First-principles data

WC run on hexagonal diamond Si finished: theoretical smallest direct gap = 1.023 eV [measured: Si (phase not stated): smallest direct gap = 3.4 eV (4.2 K, at Γ point)]
PET-OMAD-S (machine-learned potential) run on Heusler YCu2In (Fm-3m) finished: volume = 17 Å³/atom [measured: volume = 17.98 Å³/atom (diffraction)]